Calculated properties

Calculations on siderite (FeCO3) in R-3c with r2SCAN+U yield an average volume per atom of 9.8 Å^3/atom. In experiments on FeCO3 (R-3c), the volume is 9.75 Å³/atom (diffraction). With revPBE+D3, we obtain for CaB4O7 in P21/c an average volume per atom of 10.0 Å^3/atom. Calculations on cubic K4Si23 in Pm-3n with AM05 yield an average volume per atom of 20.0 Å^3/atom. When it is measured, the volume is 20.24 Å³/atom (diffraction). With revTPSS, we obtain for corundum-type titanium(III) oxide in R-3c an average volume per atom of 10.4 Å^3/atom. Measurements on it find a volume of 10.44 Å³/atom (diffraction).